Simulation summary

* Cu2CdSnS3Se [Cm], neutral Se vacancy, 32-atom cell: HISS calculated maximum gap around the Fermi energy 1.646 eV, calculated HOMO-LUMO gap 1.646 eV
* Ba2HfTe4 [P21/m, No. 11], vanadium on the Hf site, 1 in every 4 substituted: HSE06 (remark: doubtful) calculated maximum gap around the Fermi energy 1.511 eV
* Cd4S3Se [Pmn21], Pb substituting for Cd (site 1 of 3), 1 in 16: HSE06 calculated maximum gap around the Fermi energy 1.731 eV, calculated HOMO-LUMO gap 1.731 eV
* BeHg3Te4 [Amm2], Bi substituting for Te (next to 1 Be and 3 Hg), 1 in 16: HSE06 calculated maximum gap around the Fermi energy 0.394 eV, calculated HOMO-LUMO gap 0.000 eV
* bismuth niobate (BiNbO4) [P-1, No. 2]: SCAN calculated maximum gap around the Fermi energy 3.098 eV, calculated HOMO-LUMO gap 3.098 eV; vs experimental value: optical gap = 3.36 eV (at an unstated temperature, by diffuse reflectance, on a polycrystal)
* Ag13AlGa12O26 [R-3, No. 148]: HSE06 calculated maximum gap around the Fermi energy 2.095 eV, calculated HOMO-LUMO gap 2.095 eV
* zinc oxide (ZnO) [Pbca, No. 61], neutral Zn-site vacancy, supercell size: 32 atoms: HSE06 calculated maximum gap around the Fermi energy 2.092 eV, calculated HOMO-LUMO gap 0.232 eV, total magnetic moment per cell 2 Bohr magnetons, maximum spin magnetic moment on a single atom 0.490 Bohr magnetons; vs experimental value: undoped ZnO (phase not stated): band gap = 3.2 eV (near room temperature)
* Si2CN4 [Pc, No. 7], Nb on the Si site, 1 in every 8 substituted: PBE0 (remark: doubtful) calculated maximum gap around the Fermi energy 2.476 eV
* La3SbO3 [P-1, No. 2], Ge on the Sb site, 1 in every 4 substituted: HSE06 (remark: doubtful) calculated maximum gap around the Fermi energy 0.685 eV, total magnetic moment per cell 0.000 Bohr magnetons, maximum spin magnetic moment on a single atom 0.000 Bohr magnetons
* wolframite-type nickel molybdate [P2/c, No. 13], Pb on the Ni site, 1 in every 4 substituted: HSE06 (remark: not the ground state) calculated maximum gap around the Fermi energy 2.252 eV, calculated HOMO-LUMO gap 2.252 eV, total magnetic moment per cell 6 Bohr magnetons, maximum spin magnetic moment on a single atom 1.770 Bohr magnetons; vs experimental value: undoped NiMoO4 (P2/c): band gap = 1.7 eV (polycrystal, 295 K, optical reflectance edge)
* cation-ordered orthorhombic zinc titanium nitride, In on the Ti site, 1 in every 8 substituted: HSE06 calculated maximum gap around the Fermi energy 3.379 eV, calculated HOMO-LUMO gap 0.000 eV, total magnetic moment per cell 1 Bohr magnetons, maximum spin magnetic moment on a single atom 0.214 Bohr magnetons
* Pb3SnTe4 [R-3m]: GW (G0W0@r²SCAN) calculated maximum gap around the Fermi energy 0.772 eV, calculated HOMO-LUMO gap 0.772 eV
* ordered Sc0.625In0.375N [P2/m, No. 10]: PBEsol calculated maximum gap around the Fermi energy 0.831 eV, calculated HOMO-LUMO gap 0.831 eV
* orthorhombic beryllium silicon nitride [Pna21, No. 33], Nb on the Si site, 1 in every 8 substituted: HSE06 calculated maximum gap around the Fermi energy 2.862 eV, calculated HOMO-LUMO gap 1.716 eV, total magnetic moment per cell 1 Bohr magnetons
* M-type gadolinium tantalate: CAM-B3LYP calculated maximum gap around the Fermi energy 8.810 eV, calculated HOMO-LUMO gap 8.810 eV, maximum spin magnetic moment on a single atom 6.936 Bohr magnetons
* In6AlSb7 [Imm2], neutral Al-on-Sb antisite (site 4 of 4), 28-atom cell: HSE06 calculated maximum gap around the Fermi energy 0.287 eV, calculated HOMO-LUMO gap 0.000 eV
* FeAlF6 [P-31c, No. 163], neutral Fe antisite on the Al site, supercell size: 48 atoms: r2SCAN (remark: doubtful: two programs disagree under PBEsol) calculated maximum gap around the Fermi energy 2.268 eV, calculated HOMO-LUMO gap 2.268 eV
* TiSnPt2Se8, Al on the Pt site (site 1 of 2) in a sheet, 1 in every 6 substituted: HSE06 calculated maximum gap around the Fermi energy 1.139 eV, calculated HOMO-LUMO gap 0.000 eV
* MnZnCr4S8 [F-43m, No. 216], neutral Zn antisite on the Cr site, supercell size: 28 atoms: rMS-RPBEl (remark: doubtful: the moment doesn't fit the electron count, so bands are partly filled on this k-mesh) calculated maximum gap around the Fermi energy 0.777 eV, calculated HOMO-LUMO gap 0.000 eV
* SiN2 [Pa-3], V substituting for Si, 1 in 16: DD-PBE0 (remark: doubtful) calculated maximum gap around the Fermi energy 2.371 eV, calculated HOMO-LUMO gap 2.371 eV
* Zn2PN3 [Cmc21, No. 36], As on the P site, 1 in every 6 substituted: HSE06 calculated maximum gap around the Fermi energy 3.923 eV, calculated HOMO-LUMO gap 3.923 eV; vs experimental value: undoped Zn2PN3 (Cmc21): band gap = 4.2 eV (powder, N K-edge X-ray emission and absorption spectroscopy)
* La2FeAlO6 [R-3, No. 148]: r2SCAN (remark: not the ground state) calculated maximum gap around the Fermi energy 1.667 eV, calculated HOMO-LUMO gap 1.667 eV
* Cs2PdSeTe [Cm, No. 8], Bi on the Te site, 1 in every 7 substituted: HISS calculated maximum gap around the Fermi energy 0.770 eV, calculated HOMO-LUMO gap 0.770 eV, total magnetic moment per cell 1 Bohr magnetons, maximum spin magnetic moment on a single atom 0.306 Bohr magnetons
* ordered Zr0.75Ti0.25O2 [Cmmm, No. 65], Bi on the Zr site (site 1 of 2), 1 in every 6 substituted: HSE06 calculated maximum gap around the Fermi energy 2.012 eV, calculated HOMO-LUMO gap 0.000 eV
* wolframite indium tantalate, C on the O site (next to 1 In and 2 Ta), 1 in every 16 substituted: DD-RSH-CAM calculated maximum gap around the Fermi energy 3.392 eV, calculated HOMO-LUMO gap 3.392 eV, total magnetic moment per cell 2 Bohr magnetons, maximum spin magnetic moment on a single atom 1.193 Bohr magnetons
* Zn2Si3O8 [C2/m, No. 12], neutral Si interstitial, supercell size: 26 atoms: HSE06 calculated maximum gap around the Fermi energy 1.951 eV, calculated HOMO-LUMO gap 1.687 eV
* zinc-blende CdSe [F-43m], Ti substituting for Cd, 1 in 16: HSE06 calculated maximum gap around the Fermi energy 1.040 eV, calculated HOMO-LUMO gap 0.560 eV, total magnetic moment per cell 2 Bohr magnetons, maximum spin magnetic moment on a single atom 1.661 Bohr magnetons; vs experimental value: undoped CdSe (sphalerite, F-43m): band gap = 1.7 eV (300 K, direct)
* Pb8Se5Te3 [C2/m], S substituting for Te (site 1 of 2), 1 in 9: DD-PBE0 calculated maximum gap around the Fermi energy 0.709 eV, calculated HOMO-LUMO gap 0.709 eV
* Ga2AlPSb2 [I-4m2, No. 119], neutral Ga antisite on the Sb site, supercell size: 30 atoms: r2SCAN calculated maximum gap around the Fermi energy 0.260 eV, calculated HOMO-LUMO gap 0.000 eV
* TiSnS4 [P3m1, No. 156]: r²SCAN0 calculated maximum gap around the Fermi energy 2.145 eV, calculated HOMO-LUMO gap 2.145 eV
* ordered ZnS0.25Se0.5Te0.25 [Amm2, No. 38], neutral Zn-site vacancy (next to 2 S and 2 Se), supercell size: 32 atoms: r²SCAN+D3(BJ)+SOC calculated maximum gap around the Fermi energy 1.565 eV, calculated HOMO-LUMO gap 0.000 eV
* Na2MgZrSe4 [P2/m, No. 10]: r2SCAN calculated maximum gap around the Fermi energy 1.028 eV, calculated HOMO-LUMO gap 1.028 eV